First-principles data

WRh<sub>5</sub> (No. 189) by LDA -> electronic DOS in a window of about ±0.2 eV centered on the Fermi energy 1.061 states/eV per atom
CaZn3Ga (I4mm), on the lattice of SrZn3Ga by LDA -> electronic DOS in a window of about ±0.2 eV centered on the Fermi energy 0.423 states/eV per atom
TaMoSe2Te2 (P3m1), -1.6% biaxial strain in the (0001) plane by rVV10 -> electronic DOS in a window of about ±0.2 eV centered on the Fermi energy 0.540 states/eV per atom, strain energy E<sub>s</sub> 6.602 meV per atom, average in-plane stress (σ<sub>xx</sub> + σ<sub>yy</sub>)/2 (tensile > 0) -2.666 GPa
Cd<sub>2</sub>SnSiAs<sub>4</sub> (No. 121), +3.6% [100] uniaxial strain by BEEF-vdW -> electronic DOS in a window of about ±0.2 eV centered on the Fermi energy 0.153 states/eV per atom, strain energy E<sub>s</sub> 4.194 meV per atom, stress along the uniaxial loading direction (positive for tension) 1.452 GPa
Ti<sub>3</sub>Fe<sub>2</sub>Ga (No. 123) by AM05 -> electronic DOS in a window of about ±0.2 eV centered on the Fermi energy 0.718 states/eV per atom
HfNbSn (I4mm) by r2SCAN+SOC -> electronic DOS in a window of about ±0.2 eV centered on the Fermi energy 0.941 states/eV per atom, average band velocity magnitude at E<sub>F</sub> 2.470 10⁵ m/s
Li<sub>5</sub>Cu (No. 123), using the Ag<sub>5</sub>Cu cell parameters by optB88-vdW -> electronic DOS in a window of about ±0.2 eV centered on the Fermi energy 0.422 states/eV per atom
CaLiSn (I4/mmm), on the lattice of CaLiBi by OFR2 (remark: doubtful) -> electronic DOS in a window of about ±0.2 eV centered on the Fermi energy 0.688 states/eV per atom
CrP (No. 109) by LDA (VWN) -> electronic DOS in a window of about ±0.2 eV centered on the Fermi energy 0.970 states/eV per atom, average band velocity magnitude at E<sub>F</sub> 2.284 10⁵ m/s
Ta<sub>2</sub>WCu (No. 225) by HSE06 -> electronic DOS in a window of about ±0.2 eV centered on the Fermi energy 0.640 states/eV per atom, average band velocity magnitude at E<sub>F</sub> 3.608 10⁵ m/s
YPdAu<sub>4</sub> (No. 160) by HSE06 (remark: doubtful: the average over energy may be far from the value at the Fermi level itself, and can even change the other way) -> electronic DOS in a window of about ±0.2 eV centered on the Fermi energy 0.426 states/eV per atom
InGa<sub>3</sub>AsSb<sub>3</sub> (No. 8) by OFR2 -> electronic DOS in a window of about ±0.2 eV centered on the Fermi energy 0.385 states/eV per atom
GeZr3C3Sn (Amm2), on the lattice of GeTa3C3Sn by PBEsol -> electronic DOS in a window of about ±0.2 eV centered on the Fermi energy 0.318 states/eV per atom
Mo<sub>2</sub>Al<sub>2</sub>C (No. 194) by rev-vdW-DF2 -> electronic DOS in a window of about ±0.2 eV centered on the Fermi energy 0.379 states/eV per atom
K<sub>3</sub>ZnF<sub>6</sub> (No. 2), -1.5% equibiaxial strain in (001) by r²SCAN (remark: doubtful: a missing or small moment may come from starting with too little spin, or none) -> electronic DOS in a window of about ±0.2 eV centered on the Fermi energy 1.007 states/eV per atom
TaMo<sub>3</sub>Ni<sub>2</sub> (No. 42) by r²SCAN -> electronic DOS in a window of about ±0.2 eV centered on the Fermi energy 0.892 states/eV per atom
LaMnGe (P4/nmm) by HSE06 -> electronic DOS in a window of about ±0.2 eV centered on the Fermi energy 0.278 states/eV per atom, spin polarization near E<sub>F</sub> -77.06 %, max. atomic spin moment m<sub>s</sub> 4.428 μB [experimental value: ordered moment 2.41 μB (for Mn, 280 K, neutron powder diffraction)]
BaPtCd<sub>3</sub> (No. 107) by BLYP -> electronic DOS in a window of about ±0.2 eV centered on the Fermi energy 0.450 states/eV per atom, shear modulus (VRH average) 18.45 GPa, VRH Young's modulus 49.36 GPa, elastic stiffness constant C<sub>11</sub> 73.88 GPa, elastic stiffness constant C<sub>12</sub> 35.75 GPa, elastic stiffness constant C<sub>13</sub> 42.40 GPa
GaAl<sub>2</sub>N<sub>2</sub>P (No. 119) by LDA -> electronic DOS in a window of about ±0.2 eV centered on the Fermi energy 0.072 states/eV per atom
CaFe<sub>2</sub>As<sub>2</sub> (No. 164) by MS-B86bl (remark: not the ground state) -> electronic DOS in a window of about ±0.2 eV centered on the Fermi energy 0.519 states/eV per atom, spin polarization near E<sub>F</sub> -29.76 %, max. atomic spin moment m<sub>s</sub> 2.604 μB [experimental value: CaFe2As2 (orthorhombic): ordered moment 0.8 μB (for Fe, antiferromagnetic low-temperature phase)]
Hf2VAu (P4/mmm) by WC (remark: doubtful: the average over energy may be far from the value at the Fermi level itself, and can even change the other way) -> electronic DOS in a window of about ±0.2 eV centered on the Fermi energy 1.109 states/eV per atom
Ag2Zn3Al (R-3m) by N12 -> electronic DOS in a window of about ±0.2 eV centered on the Fermi energy 0.294 states/eV per atom
Ba<sub>2</sub>CuAuO<sub>4</sub> (No. 123) by optB86b-vdW -> electronic DOS in a window of about ±0.2 eV centered on the Fermi energy 0.762 states/eV per atom, max. atomic spin moment m<sub>s</sub> 0.000 μB
Ga<sub>3</sub>AlN<sub>3</sub>Sb (No. 8), +1.2% equibiaxial strain in (001) by PBEsol -> electronic DOS in a window of about ±0.2 eV centered on the Fermi energy 0.044 states/eV per atom, strain energy E<sub>s</sub> 1.940 meV per atom, average in-plane stress (σ<sub>xx</sub> + σ<sub>yy</sub>)/2 (tensile > 0) 1.787 GPa